Simulation summary

WMoSe4 (P-6m2) (+2.4% biaxial strain in the (0001) plane) was studied in PBE+D3(BJ), where its a-axis length equals 3.358 Å, its c-axis lattice parameter equals 12.64 Å, its ρ equals 8.013 g/cm^3, its avg. NN distance rNN equals 2.548 Å, its minimum first-shell distance around W equals 2.551 Å and its longest W–X distance (X = first-shell neighbor) equals 2.551 Å. Within PBE, Pr5NiPb3 (P63/mcm) is found to have an a-axis length of 9.569 Å and a c-axis lattice parameter of 6.996 Å. ordered Ta0.5Nb0.5As0.5Sb0.5 (Imm2) (external pressure of 7.5 GPa) was studied in PBE, where its a-axis length equals 3.593 Å, its cell parameter along the b axis equals 3.504 Å, its c-axis lattice parameter equals 11.82 Å, its ρ equals 10.51 g/cm^3, its avg. NN distance rNN equals 2.636 Å and its avg. NN distance at the Sb site (6 neighbors) equals 2.740 Å. β-Fe2PO5 (I41/amd) was studied in r2SCAN, where its a-axis length equals 5.340 Å, its c-axis lattice parameter equals 12.49 Å, its ρ equals 4.152 g/cm^3, its avg. NN distance rNN equals 1.726 Å, its minimum first-shell distance around O equals 1.529 Å and its longest O–X distance (X = first-shell neighbor) equals 2.054 Å. Experimentally, it has a = 5.342, c = 12.485 Å (17 K, diffraction). Experimentally, Fe2PO5 (Pnma) has a density of 4.18 g/cm³ (single crystal, direct density measurement). AlGaP2 (P3m1) (-1% biaxial strain in the (0001) plane) was studied in PBE, where its a-axis length equals 3.843 Å, its c-axis lattice parameter equals 6.414 Å, its ρ equals 3.212 g/cm^3, its avg. NN distance rNN equals 2.365 Å, its minimum first-shell distance around Al equals 2.362 Å and its longest Al–X distance (X = first-shell neighbor) equals 2.388 Å. Within PBEsol, Rb2CuSbCl6 (P-3m1) (external pressure of 6 GPa) is found to have an a-axis length of 6.760 Å, a c-axis lattice parameter of 5.679 Å, a ρ of 4.204 g/cm^3, an avg. NN distance rNN of 2.659 Å, a minimum first-shell distance around Sb of 2.587 Å and a longest Sb–X distance (X = first-shell neighbor) of 2.587 Å. Within r2SCAN, TaSiC2 (Pm) (-2.25% uniaxial strain along [001]) is found to have an a-axis length of 5.725 Å, a cell parameter along the b axis of 3.224 Å, a c-axis lattice parameter of 13.18 Å, a ρ of 7.952 g/cm^3, an avg. NN distance rNN of 1.933 Å and a minimum first-shell distance around Ta of 2.020 Å. Within PBE, Li2AgSb (Cmcm) ((001) plane strained biaxially by +2.4%) is found to have an a-axis length of 8.286 Å, a cell parameter along the b axis of 7.565 Å, a c-axis lattice parameter of 5.482 Å, a ρ of 4.707 g/cm^3, an avg. NN distance rNN of 2.821 Å and a minimum first-shell distance around Sb of 2.748 Å. Within r²SCAN+D3(BJ), ordered Sb2S1.5Se1.5 (Pm) (+1% uniaxial deformation along [010]) is found to have an a-axis length of 11.31 Å, a cell parameter along the b axis of 3.953 Å, a c-axis lattice parameter of 11.68 Å, a ρ of 5.216 g/cm^3, an avg. NN distance rNN of 2.573 Å and a minimum first-shell distance around S of 2.460 Å. YSc3Al2N6 (Cm) (-1% uniaxial strain along [001]) was studied in PBE, where its a-axis length equals 13.47 Å, its cell parameter along the b axis equals 3.232 Å, its c-axis lattice parameter equals 6.509 Å, its ρ equals 4.367 g/cm^3, its avg. NN distance rNN equals 2.065 Å and its minimum first-shell distance around Sc equals 2.048 Å. HfTaN2 (P-6m2) was studied in PBEsol, where its a-axis length equals 3.017 Å, its c-axis lattice parameter equals 5.508 Å, its ρ equals 14.82 g/cm^3, its avg. NN distance rNN equals 2.207 Å, its minimum first-shell distance around N equals 2.193 Å and its longest N–X distance (X = first-shell neighbor) equals 2.248 Å. Within PBE, CuAuO2 (R-3m) (external pressure of 2 GPa) is found to have an a-axis length of 3.026 Å, a c-axis lattice parameter of 18.25 Å, a ρ of 10.07 g/cm^3, an avg. NN distance rNN of 2.020 Å, a minimum first-shell distance around O of 2.019 Å and a longest O–X distance (X = first-shell neighbor) of 2.024 Å. Within PBEsol, ordered MgSnS0.5Te1.5 (Pmmm) ((001) plane strained biaxially by +1.5%) is found to have an a-axis length of 4.249 Å, a cell parameter along the b axis of 6.171 Å, a c-axis lattice parameter of 8.317 Å, a ρ of 5.337 g/cm^3, an avg. NN distance rNN of 2.931 Å and a minimum first-shell distance around S of 2.843 Å. H2Sb2ZrO6 (P-3m1) was studied in PBE+D3(BJ), where its a-axis length equals 5.991 Å, its c-axis lattice parameter equals 5.381 Å, its ρ equals 4.296 g/cm^3 and its avg. NN distance rNN equals 1.822 Å. Ba2ScTaO6 (Amm2) (-0.5% uniaxial deformation along [010]) was studied in PBE, where its a-axis length equals 8.407 Å, its cell parameter along the b axis equals 5.847 Å, its c-axis lattice parameter equals 5.890 Å, its ρ equals 6.843 g/cm^3, its avg. NN distance rNN equals 2.166 Å and its minimum first-shell distance around O equals 1.962 Å. ordered W0.5Mo0.5OS (P-6m2) ((0001) plane strained biaxially by -1%) was studied in PBE+D3(BJ), where its a-axis length equals 2.939 Å, its c-axis lattice parameter equals 11.28 Å, its ρ equals 7.396 g/cm^3, its avg. NN distance rNN equals 2.224 Å, its minimum first-shell distance around S equals 2.373 Å and its longest S–X distance (X = first-shell neighbor) equals 2.373 Å. Within PBE, ordered HgS0.5Se0.5 (P3m1) is found to have an a-axis length of 4.338 Å, a c-axis lattice parameter of 7.103 Å, a ρ of 7.348 g/cm^3 and an avg. NN distance rNN of 2.632 Å. Within PBEsol, TiHfSi (P6_3/mmc) ((0001) plane strained biaxially by +1.2%) is found to have an a-axis length of 4.545 Å, a c-axis lattice parameter of 5.533 Å, a ρ of 8.538 g/cm^3, an avg. NN distance rNN of 2.671 Å, a minimum first-shell distance around Hf of 2.766 Å and a longest Hf–X distance (X = first-shell neighbor) of 2.966 Å. Within PBE+D3(BJ), tetragonal silver iodide is found to have an a-axis length of 4.391 Å, a c-axis lattice parameter of 6.256 Å, a ρ of 6.463 g/cm^3, an avg. NN distance rNN of 2.893 Å, a minimum first-shell distance around I of 2.893 Å and a longest I–X distance (X = first-shell neighbor) of 2.893 Å. Experiment gives AgI (phase not stated) a density of 5.67 g/cm³ (298 K). rock-salt GeSe (Fm-3m) (at 2 GPa) was studied in PBEsol, where its a-axis length equals 5.502 Å, its ρ equals 6.045 g/cm^3, its avg. NN distance rNN equals 2.751 Å, its minimum first-shell distance around Ge equals 2.751 Å, its longest Ge–X distance (X = first-shell neighbor) equals 2.751 Å and its volume change equals -2.736 %. When GeSe (high-temperature cubic B1, Fm-3m) at ambient pressure is measured, a = 5.73 Å. When GeSe (orthorhombic, Pnma) at ambient pressure is measured, the density is 5.6 g/cm³ (298 K). ordered Sn0.5Si0.25Ge0.25O2 (Pmmm) (+1% uniaxial deformation along [100]) was studied in r2SCAN, where its a-axis length equals 3.032 Å, its cell parameter along the b axis equals 6.377 Å, its c-axis lattice parameter equals 6.498 Å, its ρ equals 6.162 g/cm^3, its avg. NN distance rNN equals 1.904 Å and its minimum first-shell distance around Sn equals 1.965 Å. SrMnSb2 (I-4m2) (external pressure of 8 GPa) was studied in r2SCAN, where its a-axis length equals 4.261 Å, its c-axis lattice parameter equals 21.66 Å, its ρ equals 6.521 g/cm^3, its avg. NN distance rNN equals 2.913 Å and its avg. NN distance at the Sr site (12 neighbors) equals 3.388 Å. Within PBE, TiSi2O6 (C2) ((001) plane strained biaxially by -0.75%) is found to have an a-axis length of 9.408 Å, a cell parameter along the b axis of 5.021 Å, a c-axis lattice parameter of 5.783 Å, a ρ of 2.432 g/cm^3, an avg. NN distance rNN of 1.653 Å and a minimum first-shell distance around O of 1.631 Å. Within rev-vdW-DF2, AlBSb2 (Pmma) (external pressure of 1.5 GPa) is found to have an a-axis length of 5.366 Å, a cell parameter along the b axis of 4.420 Å, a c-axis lattice parameter of 7.234 Å, a ρ of 5.445 g/cm^3, an avg. NN distance rNN of 2.371 Å and a minimum first-shell distance around Sb of 2.228 Å. Within PBEsol, Ba3ZrTi2O9 (Pmm2) (-1.6% uniaxial deformation along [010]) is found to have an a-axis length of 4.069 Å, a cell parameter along the b axis of 11.83 Å, a c-axis lattice parameter of 4.155 Å, a ρ of 6.167 g/cm^3, an avg. NN distance rNN of 2.107 Å and a minimum first-shell distance around Ti of 1.823 Å. Dy7Co3B8 (P6/mmm) was studied in PBE, where its a-axis length equals 9.018 Å and its c-axis lattice parameter equals 3.739 Å. Within PBE+D3(BJ), TaWSe4 (C2/m) (+2% uniaxial strain along [001]) is found to have an a-axis length of 25.87 Å, a cell parameter along the b axis of 3.338 Å, a c-axis lattice parameter of 5.926 Å, a ρ of 9.074 g/cm^3, an avg. NN distance rNN of 2.557 Å and a minimum first-shell distance around Ta of 2.573 Å. When unstrained W0.50Ta0.50Se2 (alloy, CdCl2 type, R-3m) is measured, the density is 8.999 g/cm³ (powder, X-ray density). aluminum tantalate (AlTaO4) (P-4m2) (external pressure of 1.5 GPa) was studied in PBEsol, where its a-axis length equals 3.380 Å, its c-axis lattice parameter equals 5.088 Å, its ρ equals 7.767 g/cm^3, its avg. NN distance rNN equals 1.908 Å, its minimum first-shell distance around O equals 1.908 Å and its longest O–X distance (X = first-shell neighbor) equals 1.909 Å. In the lab, AlTaO4 (alumotantite, Pbcn) at ambient pressure shows a density of 7.47 g/cm³. RhNi2Cu2Al5 (Cm) was studied in PBEsol, where its a-axis length equals 11.77 Å, its cell parameter along the b axis equals 4.046 Å, its c-axis lattice parameter equals 6.744 Å, its ρ equals 5.953 g/cm^3, its avg. NN distance rNN equals 2.421 Å and its cell angle beta (conventional cell) equals 123.1 °. Within PBE, PtNi3 (C2/m) (-0.5% uniaxial deformation along [001]) is found to have an a-axis length of 8.946 Å, a cell parameter along the b axis of 5.177 Å, a c-axis lattice parameter of 4.445 Å, a ρ of 12.64 g/cm^3, an avg. NN distance rNN of 2.536 Å and a minimum first-shell distance around Ni of 2.527 Å. ordered Ge0.875Si0.125 (P3m1) was studied in PBEsol, where its a-axis length equals 3.979 Å, its c-axis lattice parameter equals 13.06 Å, its ρ equals 4.975 g/cm^3 and its avg. NN distance rNN equals 2.429 Å. Within rev-vdW-DF2, WSnS2Te2 (P-6m2) is found to have an a-axis length of 3.579 Å, a c-axis lattice parameter of 12.86 Å, a ρ of 7.241 g/cm^3 and an avg. NN distance rNN of 2.689 Å.